Calculated properties

- rock-salt SrO: QSGW theoretical electronic band gap 6.53 eV [observed: band gap = 5.7 eV]
- Br2ICl (C2/m): HSE06+D3(BJ) (remark: doubtful: it relaxed to a cell whose proportions differ from the given one's by over 8%) theoretical electronic band gap 2.08 eV
- Pd3PtAg2S6 (P-3m1), at 16 GPa: r²SCAN+SOC theoretical electronic band gap 0.19 eV
- NaAlPoTe (Ima2): hybrid DFT (HSE06) theoretical electronic band gap 1.76 eV
- Ag3CuS2 (R-3m): DFT (r2SCAN) theoretical electronic band gap 1.68 eV [observed: Ag3CuS2 (room-temperature tetragonal, I41/amd): band gap = 1.05 eV (powder, 300 K, diffuse reflectance)]
- Hf3Bi (Pm-3n), on the lattice of Nb3Bi: DFT (r2SCAN) theoretical electronic band gap 0.00 eV
- SnSi3 (Pmm2): hybrid DFT (HSE06) theoretical electronic band gap 0.18 eV
- TlLiZn3O4 (Cm): hybrid DFT (HSE06) theoretical electronic band gap 2.98 eV
- Ag8SF6 (R-3): hybrid DFT (HSE06) theoretical electronic band gap 1.21 eV
- HgMgSe2 (Pmc21), +3.6% biaxial strain in the (001) plane: r²SCAN0 theoretical electronic band gap 2.27 eV
- Pt2CdGa2 (P-3m1): DFT (r2SCAN) theoretical electronic band gap 0.00 eV
- Ga3B2As5 (R3m): hybrid DFT (HSE06) theoretical electronic band gap 0.78 eV
- AuCuGa2TeSe3 (Cm): hybrid DFT (HSE06) theoretical electronic band gap 0.50 eV
- W3MoN4 (Pm): HISS+SOC theoretical electronic band gap 0.00 eV
- c-Zr3N4 (I-43d), +1% biaxial strain in the (001) plane: DFT (PBEsol) theoretical electronic band gap 0.58 eV [observed: unstrained Zr3N4 (cubic Th3P4 type, I-43d): band gap = 1.6 eV (direct; spectroscopy combined with theory, soft X-ray spectroscopy)]
- LaScPd2 (P4/mmm): BEEF-vdW theoretical electronic band gap 0.00 eV
- CaIn2PbCl6 (R3): DD-r²SCANH theoretical electronic band gap 5.34 eV
- GaN, +4.5% shear strain between [1-100] and [11-20]: hybrid DFT (HSE06) theoretical electronic band gap 3.06 eV [observed: unstrained GaN (P63mc): band gap = 3.34 eV]
- CaTi2Pt2 (I4/mmm), on the lattice of CaZr2Pt2: hybrid DFT (HSE06) theoretical electronic band gap 0.00 eV
- MoCo2 (Cmcm), at 5 GPa: HISS+SOC theoretical electronic band gap 0.00 eV
- monoclinic BaCO3 (P21/m), at 4 GPa: mTASK theoretical electronic band gap 6.75 eV
- NaTlSe2 (R-3m), on the lattice of NaTlS2: N12-SX theoretical electronic band gap 0.62 eV
- V6AlZn (Amm2): DFT (r2SCAN) theoretical electronic band gap 0.00 eV
- MgNiCuSn (F-43m): hybrid DFT (HSE06) theoretical electronic band gap 0.00 eV
- LaAgCdP2 (P3m1), on the lattice of LaAgCdAs2: hybrid DFT (HSE06) theoretical electronic band gap 1.32 eV
- RbPt2Se3 (R-3m): hybrid DFT (HSE06) theoretical electronic band gap 1.72 eV
- c-BN, +1.2% uniaxial strain along [111]: DD-RSH-CAM theoretical electronic band gap 6.64 eV [observed: unstrained BN (cubic, F-43m): band gap = 6.5 eV]
- AuSi (Pnma), on the lattice of AuAl: hybrid DFT (HSE06) theoretical electronic band gap 0.00 eV
- AgRhS2 (P-3m1): DFT (PBEsol) theoretical electronic band gap 0.00 eV
- Rb2CaMgF6 (Fm-3m): hybrid DFT (HSE06) theoretical electronic band gap 9.22 eV
- Ga5N2As2Sb (R3m), +2% biaxial strain in the (0001) plane, other dimensions held: DFT (r2SCAN) theoretical electronic band gap 0.00 eV
- In2TiCl6 (C2/m): LMBJ theoretical electronic band gap 1.07 eV